Computed values

We ran DFT-PBE on tetragonal niobium digermanide [I4/mmm, tetragonal] and found that its elastic constant C13 is 69.16 GPa, its elastic constant C33 is 301.5 GPa and its elastic constant C44 is 143.8 GPa. When monoclinic Sc4AlN5 [C2/m, monoclinic] is calculated with DFT-PBE, the mean distance from the Al site to its 6 nearest neighbours is 2.159 Å. When cubic cesium tin tribromide is calculated with DFT (LDA), the volume is 37.3 Å³/atom. We ran HSE06@PBE on rhombohedral caesium germanium iodide and found that its calculated smallest direct gap is 1.296 eV. In the lab, CsGeI3 (R3m) shows a band gap of 1.51 eV (20 K, band-edge photoluminescence peak). When MgAg2SiSe4 [I-4] is calculated with HSE06@PBE, the calculated band gap is 2.13 eV. When CsGaS2-mC16 is calculated with rev-vdW-DF2, the calculated smallest direct gap is 2.833 eV. We ran Stillinger-Weber (force field) on trigonal Zn2STe [P3m1, trigonal] and found that its volume is 24.1 Å³/atom. We ran MACE-MPA-0 (machine-learned potential) on AuAgBrI [P3m1] (remark: doubtful: it includes the strain energy of another functional's geometry) and found that its formation energy is -0.19 eV/atom. We ran DFT-r2SCAN on tetragonal Ba2Cu3O4Cl2 [I4/mmm, tetragonal] (remark: doubtful: it includes the strain energy of another functional's geometry) and found that its formation energy is -1.73 eV/atom. When Ni [Im-3m] is calculated with DFT-PBEsol, the volume is 10.5 Å³/atom. In experiments on Ni (Fm-3m), the volume is 10.94 Å³/atom (293 K, diffraction). When trigonal Bi4SeS [P-3m1, trigonal] is calculated with rev-vdW-DF2, the lattice constant a is 4.173 Å, the lattice constant c is 23.94 Å, the density is 8.711 g/cm³ and the mean distance to the nearest neighbour is 2.991 Å. We ran PET-OMat-S (machine-learned potential) on orthorhombic Ag3Zn3Sn2 [Pmm2, orthorhombic] and found that its shear modulus (Hill average) is 9.77 GPa, its Young's modulus (Hill average) is 27.77 GPa, its Poisson's ratio (Hill average) is 0.422, its longitudinal speed of sound in a polycrystal is 3.000 km/s, its transverse speed of sound in a polycrystal is 1.102 km/s and its elastic Debye temperature is 138.3 K.